DFT results

* NbCrS2O10 (space group P4): PBE largest spin moment on one atom 2.336 μB
* sodium cobalt aluminum oxide Na4CoAl2O6 (space group Pnnm): PBE+U largest spin moment on one atom 2.730 μB
* tin iron niobium oxide Sn2FeNbO6 (space group P4/mmm): HSE03 largest spin moment on one atom 4.233 μB
* strontium yttrium vanadium oxide Sr6Y2V4O15 (space group C2): r2SCAN largest spin moment on one atom 1.790 μB
* NiClI, atomically thin sheet, biaxial in-plane strain ε = +0.5%: PBEsol largest spin moment on one atom 1.330 μB, energy relative to the unstrained cell 0.084 meV/atom, mean in-plane stress, positive in tension 0.242 N/m
* FeAg4SbO6 (space group C2/c): r2SCAN largest spin moment on one atom 4.100 μB
* lithium manganese iron oxide Li2MnFeO4 (space group P2): PBEsol largest spin moment on one atom 3.578 μB
* MnGeS2 (space group C2/m), under biaxial strain of -1.5% in the (001) plane: WC largest spin moment on one atom 4.107 μB
* cadmium manganese selenide CdMnSe2 (space group Pm): PBEsol largest spin moment on one atom 4.034 μB
* strontium gold manganese germanide Sr2AuMnGe2 (space group Pnma): PBE largest spin moment on one atom 3.470 μB
* Co3O4 (space group Fd-3m): PBE (remark: not the ground state) largest spin moment on one atom 2.264 μB; vs experimental value: ordered moment = 3.02 μB (normal spinel, for Co)
* TiFeSbO6 (space group P42nm): PBE+U largest spin moment on one atom 4.330 μB
* intermetallic Ti2CoCu (space group P4/mmm): BLYP (remark: doubtful) largest spin moment on one atom 0.301 μB
* potassium sodium manganese oxide K2Na4MnO5 (space group Cmcm): r2SCAN largest spin moment on one atom 2.850 μB
* silver vanadium aluminum oxide Ag2VAlO4 (space group Imma): r2SCAN largest spin moment on one atom 1.880 μB
* KLaV2O6 (space group P4/mmm): HSE03 largest spin moment on one atom 0.870 μB
* double perovskite barium manganese tungstate: r2SCAN largest spin moment on one atom 4.500 μB; vs experimental value: ordered moment = 4.5 μB (for Mn, give or take 0.1, at 2 K, by neutron diffraction, on a powder)
* copper indium tin oxide CuIn2SnO6 (space group P-6m2), pressure: 10 GPa: r²SCAN+rVV10 largest spin moment on one atom 0.718 μB
* barium manganese sulfide Ba3Mn2S8 (space group R-3m): PBEsol (remark: not the ground state) largest spin moment on one atom 1.709 μB
* VSeTe, atomically thin sheet, biaxial in-plane strain ε = +1%: PBEsol largest spin moment on one atom 1.027 μB
* Li2MgFeF7 (space group Ima2): PBE+U largest spin moment on one atom 4.440 μB
* Sr2VGaO5 (space group Ima2): r2SCAN largest spin moment on one atom 1.780 μB
* H4CoO2Cl2 (space group C2/m): PBE+U largest spin moment on one atom 2.510 μB; vs experimental value: ordered moment = 3.3 μB (single crystal, for Co, neutron diffraction)
* ordered MnSe0.25Te0.75 (space group P4mm): MS2 largest spin moment on one atom 3.809 μB
* lutetium nickel silicide Lu2Ni3Si5 (space group Ibam): PBE largest spin moment on one atom 0.000 μB
* Mn2ZnS3 (space group C2/c): HSE03 (remark: not the ground state) largest spin moment on one atom 4.470 μB
* magnesium ferrite (space group Fd-3m): HSE06 (remark: not the ground state) largest spin moment on one atom 4.056 μB; vs experimental value: ordered moment = 3.89 μB (spinel, for Fe, Fe3+ on tetrahedral A site, 14 mol% Mg on A sites, neutron diffraction)
* manganese aluminum telluride MnAl2Te4 (space group Fmm2): r2SCAN largest spin moment on one atom 4.295 μB
* SrCa3Mn2O8 (space group P4mm): r2SCAN largest spin moment on one atom 2.740 μB
* HgMn5Se2Te4 (space group P3m1): PBEsol largest spin moment on one atom 4.346 μB
* strontium iron bismuth oxide Sr5Fe2BiO10 (space group I4/mmm): r2SCAN largest spin moment on one atom 3.760 μB
* lithium cobalt manganese oxide LiCoMn3O8 (space group R-3m): r2SCAN largest spin moment on one atom 2.950 μB